First-principles data

[PET-OMat-S (machine-learned potential)] Ca2RuRhGe2 (calcium ruthenium rhodium germanide) (space group P-4m2, tetragonal) (remark: without LO-TO splitting): highest Γ-point phonon frequency = 242 1/cm
[DFT (PBEsol)] CaV2O6 (calcium vanadium oxide) (space group C2/m, monoclinic): compression modulus = 28 GPa; vs expt.: bulk modulus 49.1 GPa (powder, high-pressure synchrotron X-ray diffraction)
[DD-RSH-CAM] MgCd2Zn3Se6 (magnesium cadmium zinc selenide) (space group Cm, monoclinic): calculated band gap = 2.36 eV
[DFT-LDA] Nb3SeTe8 (space group C2/m, monoclinic), applied [100]–[010] shear of +1.12%: N(E) within ~0.4 eV of EF = 0.688 states/eV per atom
[rev-vdW-DF2] Sn2PtS6 (tin platinum sulfide) (space group C2/m, monoclinic) (remark: doubtful): electron band mass = 0.42 m0
[DFT-LDA] CsNa2S3SbSe (space group Cm, monoclinic) (remark: doubtful: it includes the strain energy of another functional's geometry): ΔE_mix vs. I-42m CsNa2SbSe4 and I-42m CsNa2SbS4 = 0.358 meV/atom
[HSE06 hybrid DFT] MgCdZn3Te5 (magnesium cadmium zinc telluride) (space group R3m, rhombohedral): calculated band gap = 2.03 eV
[r2SCAN meta-GGA] Cd2P4SiSn (space group I-42m, tetragonal): lowest q = 0 optical phonon frequency ν_opt (minus sign if imaginary) = 68.33 1/cm